formula & space group & method & remark & calculated band-gap energy [eV] & measured \\
\hline
Na₃LiWO₅ & P1̄, triclinic & DD-r²SCANH with spin-orbit coupling & - & 6.5 & - \\
NaCaP & P6̄2m, hexagonal & HSE06 & - & 2.1 & - \\
CuCd2InSe4 & I-42m & HSE06 & - & 1.0 & CuCd2InSe4 (alloy, F-43m): band gap 1.05 eV \\
LiNbS₂ & R3m, rhombohedral & HSE06 & - & 1.2 & - \\
CaSmAlO4 & I4mm & HSE06 & 4f levels left out & 4.9 & - \\
Cd(NO₃)Br & Pc, monoclinic & HSE06+D3 & - & 4.5 & - \\
NaTl2GaF6 & R-3m & HSE06 & - & 6.0 & - \\
La₂GeSiTe & R3m, rhombohedral & r²SCAN+rVV10 & - & 0.0 & - \\